Calculations on ZrCrN2 (P-6m2) with DFT-PBE (remark: not the ground state) yield a ΔEf of -1.17 eV/atom.

Calculations on TeGeO4 (Cmmm) (cell parameters taken from TeSiO4) with DFT-r2SCAN yield a calculated direct band gap of 1.591 eV.

Calculations on CuAu-I ordered In0.5Ga0.5As with DFT-PBE yield a wavenumber of the lowest-lying optical phonon at the Brillouin zone centre (negative if imaginary) of 59.77 cm^-1.

With DFT-PBEsol, we obtain for Cr2MoN3 (P-62c) (remark: doubtful: it includes the strain energy of another functional's geometry) a ΔEf of -0.85 eV/atom.

Calculations on fluorite-type magnesium fluoride (Fm-3m) with DFT-PBE (remark: without LO-TO splitting) yield a top zone-centre optical mode of 381 cm^-1. In experiments on MgF2 (P42/mnm), the highest zone-centre phonon is 515 cm⁻¹ (polarized Raman scattering at room temperature).

Calculations on YTi2Ga2Sb (P4mm) (at 2 GPa) with DFT (LDA) yield a volume of 19.0 Å³/atom.

With SCC-DFTB (tight binding), we obtain for open-framework Si (Si24) (Cmcm) an isotropic aggregate VP of 8.443 km s⁻¹, a polycrystalline transverse sound velocity of 4.834 km s⁻¹ and a Debye temperature (elastic) of 570.7 K. In the lab, Si (Fd-3m) shows a transverse speed of sound of 5.34 km/s. In the lab, Si (diamond structure, Fd-3m) shows a longitudinal speed of sound of 8433 m/s, or 8.433 km/s. In the lab, Si (phase not stated) shows a Debye temperature of 647 K (elastic-limit (low-temperature) value, semiconducting phase).

Calculations on CdFeSm4 (F-43m) with DFT-PBE yield a ΔEf of -0.10 eV/atom.

With DFT-HSE06, we obtain for SnTi2Pb3O9 (P4/mmm) (pressurized to 3 GPa) a calculated bandgap of 2.93 eV.

Calculations on MoTi3Si2C6 (C2) (-2% isotropic strain within the (001) plane) with DFT-r2SCAN yield a longest Mo–neighbour distance in the first coordination sphere of 2.003 Å and a (001) out-of-plane strain of 2.385 %.

Calculations on tetragonal BTO (+1.5% isotropic strain within the (100) plane) with DFT-PBE yield a calculated bandgap of 1.86 eV. In experiments on unstrained BaTiO3 (perovskite, P4mm), the band gap is 3.3 eV (approximate).

With AM05, we obtain for wurtzite indium antimonide (+2% isotropic strain within the (0001) plane) a volume of 36.5 Å³/atom. Experimentally, unstrained InSb (F-43m) has a volume of 33.85 Å³/atom (diffraction).